1. Sc12AgAl3 (P4/mmm): r²SCAN d ln M/d ln V 0.62, incompressibility K 65.1 GPa
2. MnGeO3 (C2/c): r²SCAN+U Néel temperature TN 34 K, magnetic ordering temperature in the mean-field approximation 60 K, Curie–Weiss temperature -72 K, spin-wave bandwidth 7.6 meV, maximum magnon velocity 2.1 km s⁻¹, lowest magnon velocity 0.29 km s⁻¹; vs measured: MnGeO3 (R-3): Curie-Weiss temperature = -245 K (by magnetic susceptibility, on a powder); MnGeO3 (orthopyroxene (enstatite type), Pbca): Néel temperature = 10.9 K (magnetoelectric effect)
3. URhIn5 (P4/mmm): r²SCAN Rh-site Vzz -1.84 ×10²¹ V/m², quadrupole asymmetry parameter for rhodium 0.00
4. LuAsSe (Pnma): r²SCAN n(Se 4p) per atom summed over filled states 4.6, occupied Se 4p band center relative to the Fermi level -2.95 eV
5. C6H6Cl2KNO3S (P21/c): r²SCAN+SOC spin-splitting energy ΔE (VB) 0.00 meV, coefficient α of the SOC-induced valence-band spin splitting 0.00 eV Å, conduction-band spin splitting 0.00 meV, spin-splitting strength α in the conduction band 0.00 eV Å
6. NaLi2Tl3Br6 (C2/m): r²SCAN+rVV10 average partial charge on sodium by Bader partitioning 0.87 e, average partial charge on lithium by Bader partitioning 0.92 e, average partial charge on thallium by Bader partitioning 0.65 e, average partial charge on bromine by Bader partitioning -0.78 e
7. LaNiI (P-3m1): r²SCAN+rVV10 calculated energy gap 0.2 eV
8. NaAg2IrCl6 (R-3): HSE06 calculated minimum direct energy gap 3.49 eV, calculated Eg (with SOC) 3.44 eV, calculated direct band gap with SOC 3.44 eV
9. Sc4Sb2AsTe (P2/m): r²SCAN average Bader volume of Sc 12.0 Å^3, average Bader volume of Sb 37.6 Å^3, average Bader volume of As 33.1 Å^3, average Bader volume of Te 36.8 Å^3
10. C24H42Br2N2S2Si2 (P-1): r²SCAN+rVV10 electron mass 9° off the [110] direction 4.5 mₑ, electron mass 13° off the [1−10] direction 17 mₑ
11. HfZr2Ni2Pd2P4 (Pm): r²SCAN Hf-site Vzz 14.0 ×10²¹ V/m², quadrupole asymmetry parameter for hafnium 0.52, magnitude of CQ(Hf) 1145 MHz, highest pure quadrupole resonance frequency of hafnium 238 MHz
12. LiPbYCl6 (P-31c): r²SCAN+rVV10 energy above the hull (EAH) 24 meV per atom, atomisation energy per atom 4.02 eV per atom, mass per unit volume 3.60 g cm⁻³, SOC-corrected formation energy -2.102 eV per atom
13. K4NaNp3O12 (I4/mmm): r²SCAN+U calculated Eg (with SOC) 1.06 eV
14. Nb2CoAu (P4/mmm): r²SCAN largest magnetic moment from the spin density integrated over an atomic sphere 1.53 μB
15. KNiInCl6 (P312): r²SCAN+U+rVV10 shifted to the HSE06 gap energy at which direct absorption first reaches 1 per micrometre 4.99 eV, calculated absorption onset relative to the band gap 0.36 eV, energy at which direct absorption first reaches 10 per micrometre 5.07 eV, direct-transition absorption coefficient α(589 nm) 0.00 per μm, ideal PCE at 0.5 μm absorber thickness (direct transitions only) 0.0 %
16. CeCI (C2/m): r²SCAN+rVV10 E_form -1.0 eV per atom